DFT results

Compound & Symmetry & System & Method & Remark & Result & experiment \\
\hline
Na$_{2}$SeO$_{4}$ & I$\bar{4}$2m & - & r2SCAN meta-GGA & - & average volume per atom 17 A^3/atom & Na2SeO4 (Fddd): volume 13.94 Å³/atom (diffraction) \\
V2GaC & P63/mmc & +3.6% uniaxial strain along [11-20] & HISS & - & density of states N(E) averaged over approximately E$_{F}$ ± 0.2 eV 0.447 states/eV per atom; ΔE vs. the undeformed cell 14.07 meV per atom; uniaxial tensile stress (negative in compression) 10.32 GPa & - \\
Sr$_{3}$N$_{2}$ & P$\bar{3}$m1 & - & r2SCAN+D3(BJ) & - & density of states N(E) averaged over approximately E$_{F}$ ± 0.2 eV 0.840 states/eV per atom & - \\
HgO$_{2}$ & Pa$\bar{3}$ & at a pressure of 5 GPa & BEEF-vdW & - & lowest optical phonon frequency at Γ (imaginary shown as negative) 37.58 cm⁻¹ & - \\
InAu$_{4}$Sc & Cmmm & - & DFT (PBEsol) & - & formation enthalpy -0.5 eV atom⁻¹ & - \\
In$_{2}$GaLaO$_{6}$ & R$\bar{3}$ & - & GW (G0W0 from r2SCAN) & - & calculated band gap 4.2 eV & - \\
LaTeF & P6$_{3}$/mmc & - & MN12-L & - & calculated direct gap E$_{g}$,dir 1.222 eV & - \\
SiGeS$_{2}$Se$_{2}$ & P1 & - & DFT-LDA & - & Γ-point frequency of the computational cell's topmost phonon branch 530.7 cm⁻¹; E$_{mix}$ (ref. GeSSe and SiSSe, both Cc) -3.978 meV per atom & - \\
InAg$_{4}$La & Cmmm & - & SOGGA & - & density of states N(E) averaged over approximately E$_{F}$ ± 0.2 eV 0.490 states/eV per atom & - \\
AlGa$_{3}$PAs$_{3}$ & R3m & -1.2% (11$\bar{2}$0) biaxial strain & r2SCAN+rVV10 & - & ΔE vs. the undeformed cell 3.435 meV per atom; mean in-plane stress (negative in compression) -2.117 GPa & - \\
Ga$_{3}$PdSr$_{2}$ & P$\bar{6}$m2 & - & DFT (PBEsol) & - & formation enthalpy -0.6 eV atom⁻¹ & - \\
HfLuB4 & Pmmm & - & PET-OMAD-S (machine-learned potential) & - & formation enthalpy -0.8 eV atom⁻¹ & - \\
Bi$_{2}$Mg$_{2}$Sr & I4/mmm & - & optB88-vdW & - & average volume per atom 31 A^3/atom & - \\
W$_{3}$MoO$_{12}$ & P4 & - & r2SCAN meta-GGA & - & Γ-point frequency of the computational cell's topmost phonon branch 1069 cm⁻¹ & - \\
NdPdGa6 & P4/mmm & - & DFT (PBEsol) & - & formation enthalpy -0.5 eV atom⁻¹ & - \\
Li6YLuAs4 & C2/m & +1% biaxial strain in the (100) plane & PET-OMat-S (machine-learned potential) & - & average volume per atom 18 A^3/atom & - \\
Mo$_{3}$Ta$_{4}$Nb$_{2}$ & P$\bar{3}$m1 & with the lattice vectors of Nb$_{2}$W$_{4}$Mo$_{3}$ & r2SCAN meta-GGA & - & density of states N(E) averaged over approximately E$_{F}$ ± 0.2 eV 0.832 states/eV per atom & - \\
InAgAuPd & Pmmm & - & MS-B86bl & - & formation enthalpy -0.3 eV atom⁻¹ & - \\
MoNb$_{2}$TiN$_{4}$ & P3m1 & - & BLYP & doubtful: it includes the strain energy of another functional's geometry & formation enthalpy -0.9 eV atom⁻¹ & - \\
Ga$_{2}$AgCuSe$_{2}$Te$_{2}$ & P1 & - & DFT (PBEsol) & without LO-TO splitting & top zone-centre optical mode 232 cm⁻¹ & - \\
SnPt$_{2}$Ca & P4/mmm & - & PET-OMat-S (machine-learned potential) & - & bulk modulus B 104 GPa & - \\
AlNi$_{2}$Pd & P4/mmm & - & DFT (PBEsol) & - & density of states N(E) averaged over approximately E$_{F}$ ± 0.2 eV 0.887 states/eV per atom; Fermi velocity averaged over the Fermi surface 2.607 10⁵ m/s; spin polarization near E$_{F}$ -38.89 %; isotropic shear modulus μ (Hill approximation) 85.15 GPa; E$_{VRH}$ 223.3 GPa; c$_{11}$ 259.0 GPa & - \\
InRu$_{2}$Y$_{3}$ & P4/mmm & -1% (110) biaxial strain & DFT (PBEsol) & - & average volume per atom 21 A^3/atom & - \\
SnZrBa$_{2}$O$_{6}$ & P4/mmm & - & MACE-MPA-0 (machine-learned potential) & - & c$_{44}$ 77.30 GPa; ν$_{H}$ 0.255; v$_{L}$ (polycrystal) 6.251 km s⁻¹; S-wave velocity of the polycrystalline material 3.583 km s⁻¹; Debye characteristic temperature from elastic data 480.0 K & - \\